GeSb2Te4 [R-3m] (+3% biaxial strain in the (0001) plane) was studied in r²SCAN, where its strain component in the direction normal to (0001) equals -3.982 %.
Within MACE-MPA-0 (machine-learned potential), orthorhombic MnIrZn4 [Immm, no. 71] (remark: not the ground state; without LO-TO splitting) is found to have a maximum zone-center phonon frequency (no LO-TO splitting) of 239 cm-1.
wurtzite InN [P63mc] (+4.5% shear strain between [11-20] and [1-100]) was studied in r2SCAN+D3(BJ), where its strain energy equals 5.466 meV/atom and its τ_shear equals 2.508 GPa.
Within r²SCAN, Sr2ScAuO6 [Fm-3m] (at 9 GPa) is found to have a mean atomic volume of 12.4 Å³ per atom.
Within r²SCAN, CdPb2ZnO4 [Imm2] (at 2.5 GPa) is found to have a distance from lead to the furthest atom in its first coordination sphere of 2.337 Å and a volume change of -10.72 %.
cubic RbKZnSe [F-43m, no. 216] was studied in PBEsol, where its calculated bandgap equals 1.77 eV.
tetragonal ordered HgTe0.5S0.5 [P4/mmm, no. 123] was studied in LDA, where its average DOS within approximately ±0.2 eV of the Fermi level equals 0.491 states/eV per atom and its average v_F equals 6.559 10⁵ m/s.
monoclinic Cs2KInF4 [Cm, no. 8] was studied in WC, where its calculated smallest direct gap equals 3.529 eV.
rhombohedral Zr4Ir2Co [R-3m, no. 166] was studied in PET-OMat-S (machine-learned potential), where its bulk modulus B_0 equals 152 GPa.
Within TPSS, Pb5SnZnSe7 [R3m] is found to have a calculated bandgap of 0.35 eV.
Within r²SCAN, trigonal PdNi6Au3Sn2 [P-3m1, no. 164] is found to have an average DOS within approximately ±0.4 eV of the Fermi level of 0.733 states/eV per atom.
BeZrIrAl [P-42m] was studied in r2SCAN-L, where its calculated bandgap equals 0.00 eV.
monoclinic Ti8C2N3 [C2/m, no. 12] (under 3 GPa pressure) was studied in PBEsol, where its mean atomic volume equals 11.4 Å³ per atom.
Within r²SCAN, monoclinic Ga6InN2As5 [Cm, no. 8] is found to have a mean first-shell distance at the In site of 2.187 Å.
tetragonal MnF2 [P4/nbm, no. 125] was studied in HSE06+SOC, where its calculated bandgap equals 5.18 eV. Experimentally, MnF2 (phase not stated) has a band gap of 9.9 eV (polymorph uncertain).
Within PET-OMAD-S (machine-learned potential), monoclinic Ru7Sn3 [C2/m, no. 12] (remark: without LO-TO splitting) is found to have a maximum zone-center phonon frequency (no LO-TO splitting) of 231 cm-1.
Within PBEsol+D3, monoclinic Cd6S2Se3Te [Pm, no. 6] is found to have a directionally averaged hole effective mass (harmonic mean) of 0.194 m_e.
tetragonal UFe2P2 [P4/nmm, no. 129] ((001)-plane biaxial strain: +1%) was studied in PBEsol+SOC, where its calculated bandgap equals 0.00 eV.
rhombohedral Ti3Si4C7 [R3m, no. 160] was studied in r²SCAN, where its 50th-percentile optical transition energy equals 4.288 eV.
Within PBEsol, B1 CeS is found to have a mean atomic volume of 21.9 Å³ per atom. Experimentally, it has a volume of 24.11 Å³/atom (diffraction).
Within r²SCAN, rhombohedral Cd5Zn2Se2Te5 [R3m, no. 160] (uniaxial strain ∥ [0001]: +2.4%) is found to have a mean transverse normal strain of -0.698 %.
Within r²SCAN, trigonal ZrTaGaC [P-3m1, no. 164] (P-3m1 configuration, 0% heteroatomic pairs) is found to have an average DOS within approximately ±0.4 eV of the Fermi level of 0.338 states/eV per atom.
Within LDA, AlB2-type CrB2 ((0001)-plane biaxial strain: +1%) is found to have a total magnetic moment per atom of 0.00 μB per atom.
orthorhombic Li4AuCu3 [Pmm2, no. 25] was studied in LDA, where its calculated bandgap equals 0.00 eV.